DFT results

DFT (LDA) gives the (100) facet of LaGaAl3 in I4mm (4.3-Å-thick slab) (remark: doubtful) a density of states within about 0.2 eV of the Fermi level of 0.705 states/eV per atom.
DFT-r2SCAN predicts that neutral Ga_Zn in SrYZn2Ga2 in P-3m1 (relative to the pure elements, supercell of 24 atoms) has a formation energy of -0.2 eV.
r2SCAN+D3(BJ)-ATM predicts that Bi_Ca in SrCa2As2 in P-3m1 (substitution level 1/12) has a substitution energy of 2.8 eV.
Experimentally, Rh2CoSb (I4/mmm) has an ordered moment of 1.95 μB (single crystal, for Co, 25 K, XMCD sum rules). DFT-PBEsol gives tetragonal Rh2CoSb a density of states within about 0.2 eV of the Fermi level of 0.557 states/eV per atom, a mean Fermi velocity of 3.774 10⁵ m/s, a spin polarisation near the Fermi level of -24.93 % and a largest spin moment on one atom of 1.597 μB.
BLYP gives Hg_In (next to 2 N) in In5NAs4 in Imm2 (substitution level 1/15) a density of states within about 0.4 eV of the Fermi level of 0.270 states/eV per atom.
rev-vdW-DF2 predicts that V2TaNb2C5 in C2/m (remark: doubtful: it includes the strain energy of another functional's geometry) has a formation energy of -0.6 eV/atom.
DFT (LDA) gives Se substituting for As (site 2 of 2) in Ga7PAs2Sb4 in Cm (1 in 6) a computed gap between filled and empty levels of 0.000 eV.
DFT-r2SCAN gives the (110) facet of RbKAuAs in Ama2 (12.1-Å-thick slab) (remark: doubtful: it includes the strain energy of another functional's geometry) a surface energy of 0.5 J/m2.
TASK gives a (101) film of CaCoSb2 (approximately 8 Å thick, indexed in the ordered unit cell, with Bi on the outermost Sb sites) a magnetic moment of 0.4 μB/atom.
B1WC gives Cd_Al in AgAuAl2O4 in P-6m2 (substitution level 1/8) a computed widest gap near the Fermi level of 1.479 eV and a computed gap between filled and empty levels of 0.000 eV.
DFT-HSE06 gives La_Sr in SrAg2S2 in Fddd (substitution level 1/6) a computed widest gap near the Fermi level of 1.693 eV and a computed gap between filled and empty levels of 0.000 eV.
DFT-PBEsol predicts that PrY3Cu8P8 in I4mm has a volume of 15 Å³/atom.
vdW-DF-C09 gives the (11-20) facet of BaRh2In in R-3m (9.2-Å-thick slab) a work function of 2.9 eV.
rev-vdW-DF2 gives As_Se (site 1 of 4) in HfSeTe in P3m1 (substitution level 1/16) a density of states within about 0.4 eV of the Fermi level of 0.208 states/eV per atom.
r2SCAN+rVV10 gives the (110) facet of TiWCr2N2 in P4mm (6.2-Å-thick slab) a surface energy of 2.6 J/m2.
r2SCAN+D3(BJ)-ATM gives Y substituting for Zr (site 1 of 2) in ZrPdAs in P63/mmc (1 in 16) a substitution energy of -1.2 eV.
SevenNet-l3i5 (machine-learned potential) predicts that Sb substituting for In (site 2 of 2) in In3AlAs4 in R-3m (1 in 12) has a substitution energy of 0.2 eV.
N12 gives the (10-11) surface of SrAg2Te2 in P-3m1 (3.5 Å film) (remark: doubtful: it includes the strain energy of another functional's geometry) a surface energy of 0.2 J/m2.
DFT-PBEsol gives the (110) facet of MgNbCo2 in Fm-3m (8.4-Å-thick slab) a work function of 4.3 eV.
DFT-PBEsol gives the (100) facet of D022 VPt3 (7.7-Å-thick slab) a magnetic moment of 0.2 μB/atom.
DFT-HSE06 gives the (100) facet of Pd5Zn2Al in I4/mmm (4.0-Å-thick slab) (remark: doubtful) a work function of 4.5 eV.
DFT-r2SCAN predicts that neutral Cu_i in BaCrSeO6 in C2 (periodic cell with 27 atoms) (remark: doubtful) has a net spin moment of the cell of 6.999 μB and a largest spin moment on one atom of 2.793 μB.
r2SCAN+SOC gives the (100) surface of MgLaAgSi2 in I-4m2 (8.5 Å film) a density of states within about 0.2 eV of the Fermi level of 0.554 states/eV per atom.
DFT-r2SCAN predicts that Ga3NP2 in I-4m2 has a lattice constant a of 3.651 Å, a lattice constant c of 15.26 Å, a density of 4.655 g/cm³, a mean distance to the nearest neighbour of 2.192 Å and a shortest distance between two atoms of 2.076 Å.
rev-vdW-DF2 gives tetraberyllium boride in P4/nmm a density of states within about 0.2 eV of the Fermi level of 0.089 states/eV per atom.
r2SCAN+D3(BJ) predicts that Ti_Sb (3-fold site) in antimonselite (antimony triselenide) (substitution level 1/16) has a lattice constant a of 12.09 Å, a lattice constant b of 3.981 Å, a lattice constant c of 11.25 Å, a mean distance from the doped site to its 3 nearest neighbours of 2.637 Å and a change in volume per atom of -1.839 %.
optB86b-vdW predicts that a (111) film of ThPb3 (t ≈ 11 Å, outermost Pb atoms replaced with Bi) (remark: doubtful) has a density of states within about 0.2 eV of the Fermi level of 0.753 states/eV per atom.
BEEF-vdW predicts that PuTe2 in P4/nmm (remark: doubtful: it includes the strain energy of another functional's geometry) has a formation energy of -1.0 eV/atom.
HLE17 gives a (100) film of Rb2PBr5 (approximately 12 Å thick, indexed in the ordered unit cell, with I on the outermost Br sites) an electron affinity of 4.7 eV.
MACE-MPA-0+D3(BJ) (machine-learned potential) predicts that InAl4P2As3 in Imm2 has a bulk modulus of 87 GPa.
Measurements on undoped MgTi2O5 (pseudobrookite, Cmcm) find a band gap of 3.4 eV. RS-DDH gives Cu_Mg in karrooite (magnesium dititanate) (substitution level 1/6) a computed widest gap near the Fermi level of 4.110 eV, a computed gap between filled and empty levels of 4.110 eV, a net spin moment of the cell of 1 μB and a largest spin moment on one atom of 0.771 μB.
DFT-HSE06 gives AuInSTe in Cm a density of states within about 0.4 eV of the Fermi level of 0.209 states/eV per atom.